Computed values

Q: What does DFT-r2SCAN give for Y3CSb [Cmcm]?
A: The volume is 23.7 Å³ per atom.

Task: estimate the r2SCAN+rVV10 result for C10H14O3Se [P-1].
Answer: volume 8.8 Å³ per atom

Q: What does DFT-r2SCAN give for Ba3Mg2Ag4Zn2 [P-3m1]?
A: The volume is 29.3 Å³ per atom.

Q: What does r2SCAN+U give for Ti2WO6 [C2/m]?
A: The volume is 10.7 Å³ per atom.

Task: estimate the DFT-r2SCAN result for SrLaNi2Sb2 [P-3m1].
Answer: volume 24.6 Å³ per atom

Q: What does DFT-r2SCAN give for La6AtO12 [R-3]?
A: The volume is 16.7 Å³ per atom.

Task: estimate the DFT-r2SCAN result for YbMgAu [Pnma].
Answer: volume 22.7 Å³ per atom
Experimentally, it has a volume of 23.21 Å³/atom (diffraction).

Q: What does DFT-r2SCAN give for Sr2CaCu2O4Cl2 [I4/mmm]?
A: The volume is 15.4 Å³ per atom.

Q: What does r2SCAN+U give for BaNiAtO6 [C2]?
A: The volume is 15.4 Å³ per atom.

Q: What does r2SCAN+rVV10 give for SrCd3Br8 [R-3m]?
A: The volume is 30.7 Å³ per atom.

Task: estimate the DFT-r2SCAN result for Ti2TeS2 [P21/m].
Answer: volume 21.7 Å³ per atom

Task: estimate the DFT-r2SCAN result for Ti3FeAl3Si2 [P-62m].
Answer: volume 14.7 Å³ per atom